DFT results

| formula | space group | case | expt. | functional | remark | result |
|---|---|---|---|---|---|---|
| CoSb2O6 | P-31m | - | CoSb2O6 (P42/mnm): volume = 11.14 Å³/atom (diffraction) | r2SCAN+U | - | V/N 11.6 Å³/atom |
| Li2MgSiSe4 | Pmn2_1 | - | - | r²SCAN | - | total magnetic moment per atom 0.00 μ_B/atom |
| BaAlH5 | Pna21 | - | - | r²SCAN | - | mass density 3.43 g/cm³; formation energy ΔE_cp relative to the most competing phases -42 meV atom⁻¹; cohesive energy per atom 2.91 eV/atom |
| Ag2CdSnSe2S2 | C2 | - | - | DD-RSH-CAM with spin-orbit coupling | - | calculated band gap E_g 1.32 eV |
| (105) Y2BC2 surface | I4/mmm | - | - | r2SCAN+rVV10 | - | vacuum work function 2.94 eV |
| BaSiTeO6 | P312 | - | - | r²SCAN | - | mass density 5.14 g/cm³; formation energy ΔE_cp relative to the most competing phases 18 meV atom⁻¹; cohesive energy per atom 5.18 eV/atom |
| (123) Fe5Al6 surface | Immm | - | - | r²SCAN | - | r²SCAN adsorption energy of H -0.52 eV; r²SCAN adsorption energy of N -1.06 eV; r2SCAN-calculated ΔΔE_ads(H − N) 0.541 eV |
| (112) SrMg6Sn2 surface | P4/mmm | - | - | r²SCAN | on (112), next to Mg, Sn and Sr | r²SCAN barrier height E_b for dissociative chemisorption of gaseous H2 0.52 eV; r2SCAN activation energy for dissociation of adsorbed H2 0.62 eV; energy of the H2 dissociation transition state with the r2SCAN functional 0.52 eV; dissociative chemisorption energy of H2 with fragments on neighbouring sites at the r²SCAN level -0.06 eV |
| Ti6Mn5Al | Immm | - | - | r²SCAN | - | total magnetic moment per atom 0.40 μ_B/atom |
| Li2Mn3I8 | R-3m | - | - | r2SCAN+rVV10 | - | maximum on-site magnetic moment 4.55 μB; saturation magnetization 0.00 T; energy change from FM to the most stable non-FM ordering -3.9 meV per magnetic atom |
| Ca47CrSn16O16 | I4/mmm | - | - | r²SCAN | - | formation energy from the elements -1.77 eV/atom |
| Rb2CdSiSe4 | I-42m | - | - | DD-r2SCANH with spin-orbit coupling | - | calculated band gap E_g 4.04 eV |
| (211) Tl6SnBr8 surface | Fm-3m | - | - | r2SCAN+rVV10 | - | E_surf 0.23 J m-2 |
| Mg2HgS3 | Cmc2_1 | - | - | r2SCAN+rVV10 | - | total magnetic moment per atom 0.00 μ_B/atom |
| CuSn2Sb3 | Cc | (11-1) surface | - | r2SCAN+rVV10 | - | E_surf 0.62 J m-2 |
| MgBe2Te3 | Cc | - | - | an optimally tuned hybrid (PBE-based) | - | tuned SR EXX fraction 41.3 %; Wannier spread Ω of the orbital used for tuning 2.82 Å² |